SevenNet-l3i5 (machine-learned potential) run on In5Ga3P3Sb5 (Pm) finished: volume = 30 Å³ per atom
SevenNet-l3i5 (machine-learned potential) run on orthorhombic NiSi(0 0 1) surface (Pnma), film thickness 5.5 Å finished: surface energy = 1.8 J/m²
DFT (r2SCAN) run on nitratine (NaNO3) (R-3c), Si substituting for N, 1 in 6 finished: lattice constant a = 5.138 Å, lattice constant c = 16.48 Å, mean distance from the doped site to its 3 nearest neighbours = 1.560 Å, change in volume per atom = 3.191 %
DFT (PBEsol) run on CrB-type ZrSi, neutral silicon vacancy, Si-rich environment, 24 atoms per supercell finished: defect formation energy = 3.1 eV
HSE03 run on CaCl2 (R-3m), Se substituting for Cl, 1 in 32 finished: calculated widest gap near the Fermi level = 4.086 eV, calculated gap between filled and empty levels = 1.238 eV, net spin moment of the cell = 1 μB, largest spin moment on one atom = 0.509 μB [measured: undoped CaCl2 (Pnnm): band gap = 10.5 eV (single crystal, XPS and quantum yield)]
SCAN run on LiGaGe(11-20) surface (P6_3mc), film thickness 6.3 Å (remark: doubtful: it includes the strain energy of another functional's geometry) finished: surface energy = 0.8 J/m²
PET-OMat-S (machine-learned potential) run on TaGa3 (I4/mmm), (100) surface, 7.6 Å film finished: surface energy = 1.4 J/m²
MACE-MPA-0+D3(BJ) (machine-learned potential) run on CdI2-type MgCl2, selenium-for-chlorine substitution, biaxial ε_∥ = +1% on (0001), doping level 1/36 finished: substitution energy = 2.8 eV
rigid-ion Morse (force field) run on moganite (SiO2), (0 0 1)-oriented surface, film thickness 10.3 Å (remark: doubtful) finished: surface energy = 2.4 J/m² [measured: SiO2 (phase not stated): mean surface energy = 0.2577 J/m² (powder, filler surface in air, sum of dispersion and polar components, gravimetric wetting measurement)]
DFT (PBE) run on NaBiSe2 (Fd-3m) finished: energy of formation = -0.7 eV per atom
WC run on fcc Tc, ruthenium at a substitutional site, sublattice concentration 1/27 finished: density of states within about 0.4 eV of the Fermi level = 1.095 states/eV per atom
DFT (PBE) run on Li6PtPb2 (P-62m), germanium-for-lead substitution, sublattice concentration 1/6 (remark: doubtful: it includes the strain energy of another functional's geometry) finished: substitution energy = -0.2 eV
WC run on Ba2LaNbO6 (C2/m), neutral lanthanum-on-barium antisite, 30 atoms per supercell, pure elements as reference (remark: doubtful: it includes the strain energy of another functional's geometry) finished: defect formation energy = 0.5 eV
PBE0 run on MgInAlO4 (R3m), (11-20) surface, 8.3 Å film finished: calculated band gap = 4.0 eV
RPBE run on AlGa7Te2Se2S4, 2D slab (remark: doubtful: it includes the strain energy of another functional's geometry) finished: energy of mixing from Al4TeSeS2 and Ga4TeSeS2 as such sheets = 3.090 meV/atom
HSE03 run on InBNP (P3m1), (11-20) surface, 8.4 Å film finished: calculated band gap = 0.9 eV
DFT (PBE) run on Rb3NaMg4F12 (Im-3m) finished: energy of mixing from RbMgF3 and NaMgF3 in the Pm-3m structure = 4.931 meV/atom
DFT-LDA run on NbVSn2O8 (Immm) finished: volume = 11 Å³ per atom
DFT (r2SCAN) run on ZrW2N3 (Cmc2_1) finished: energy of formation = -0.7 eV per atom
DFT-LDA run on ZnGe2SiTe2 (R3m), sheet, 2 layers (remark: doubtful) finished: work function = 5.9 eV
DFT (r2SCAN) run on HfTiSi4(1 1 0) surface (F222), film thickness 4.3 Å finished: density of states within about 0.2 eV of the Fermi level = 0.386 states/eV per atom
PBE0@PBE run on TaNbO5 (C2/m) finished: calculated band gap = 4.4 eV
DFT (PBEsol) run on VFe2Al(1 1 0) surface (Fm-3m), film thickness 4.0 Å (remark: doubtful) finished: surface energy = 3.0 J/m²
MS2 run on Ti2GaAs3 (P-6m2), neutral titanium-on-gallium antisite, cell size N_atoms = 24 finished: density of states within about 0.4 eV of the Fermi level = 0.667 states/eV per atom
MACE-MPA-0+D3(BJ) (machine-learned potential) run on Sn4Se3S5 (Cm) finished: energy of formation = -0.5 eV per atom
DFT-LDA run on Bi2Te2Se (R-3m), 2D slab, 1-layer-thick film (remark: doubtful: it includes the strain energy of another functional's geometry) finished: energy of formation = -0.2 eV per atom
DFT (PBEsol) run on GdYPt2Bi2 (R3m) finished: largest spin moment on one atom = 6.816 μB
PBE+D3(BJ) run on HfNbS4 (P-3m1), neutral S vacancy (next to 3 Hf), 24-atom cell finished: density of states within about 0.4 eV of the Fermi level = 0.523 states/eV per atom
DFT (PBE) run on Ga2PAs (P3m1), (11-20) surface, 9.8 Å film finished: ionization potential = 5.2 eV
DFT-LDA run on CrSBr (Pmmn) finished: largest spin moment on one atom = 3.017 μB [measured: ordered moment = 3.09 μB (for Cr, at 1.8 K, by neutron diffraction, on a powder)]
PBE+D2 run on TiNbCo4 (F-43m), molybdenum-for-niobium substitution, sublattice concentration 1/4 (remark: doubtful) finished: net spin moment of the cell = 6.395 μB
PBE+D3(BJ) run on L12 AuCu3(1 1 1) surface, film thickness 4.4 Å (remark: doubtful) finished: density of states within about 0.2 eV of the Fermi level = 0.328 states/eV per atom